Experiment gives PtAl2 (Fm-3m) a volume of 17.20 Å³/atom (diffraction).
Task: estimate the GGA-PBEsol result for fluorite-type PtAl2 (Fm-3m).
Answer: mean atomic volume 17.1 A^3/atom

Task: estimate the SCAN result for Pb3Nb2SnO9 (Cm, monoclinic).
Answer: calculated smallest valence-to-conduction band gap at the same k-point 1.857 eV

Task: estimate the LDA (VWN) result for γ-Nb4N3.
Answer: electronic density of states near the Fermi level (within about 0.2 eV) 0.403 states/eV per atom

Task: estimate the PET-OMAD-S+D3(BJ) (machine-learned potential) result for Li2NbBiO6 (R3, rhombohedral).
Answer: single-crystal elastic constant C44 45.80 GPa, ν_H 0.233, longitudinal wave speed c_L in a polycrystal 4.905 km s⁻¹, isotropic aggregate V_S 2.895 km s⁻¹ and Debye temperature from elastic constants 426.3 K

Q: What does MACE-MPA-0 (machine-learned potential) give for ordered Hf0.5Zr0.5O2 (P-4m2, tetragonal)?
A: The mean atomic volume is 11.5 A^3/atom.

Q: What does r²SCAN give for Ge6SiO8 (P63mc) (remark: doubtful)?
A: The orientationally averaged effective hole mass (harmonic average) is 3.649 m0.

Task: estimate the HSE06@PBE result for ordered W0.25Mo0.75Te2 (Pmm2, orthorhombic) (-0.5% [100] uniaxial strain).
Answer: calculated smallest valence-to-conduction band gap at the same k-point 1.281 eV

Task: estimate the GGA-PBEsol result for AlCu (P4/mmm, tetragonal) (remark: without LO-TO splitting).
Answer: highest phonon wavenumber at q = 0 (without LO–TO splitting) 262 cm-1

When BaTiO3 (P4mm) is measured, the electronic permittivity is 5.3 (tetragonal perovskite, single crystal, ellipsometry), the refractive index is 2.4 (perovskite) and the size of the birefringence is 0.07 (single crystal).
Task: estimate the LDA result for tetragonal BaTiO3 (P4mm, tetragonal).
Answer: mean high-frequency relative permittivity 6.290, directionally averaged long-wavelength refractive index 2.508 and Δn (n_e − n_o) -0.135

Task: estimate the GGA-PBE result for Ti2N2O (Cmc21, orthorhombic).
Answer: calculated bandgap energy 2.04 eV

Task: estimate the GGA-PBE result for β-FeB (Pnma) (+2.25% uniaxial strain along [010], other dimensions held) (remark: doubtful).
Answer: strain energy 5.290 meV/atom

Q: What does GGA-PBE give for K2NiZrO4 (F-43m, cubic)?
A: The electronic density of states near the Fermi level (within about 0.2 eV) is 0.716 states/eV per atom, the DOS spin polarization near E_F is -94.48 % and the largest atomic spin magnetic moment is 1.582 Bohr magnetons.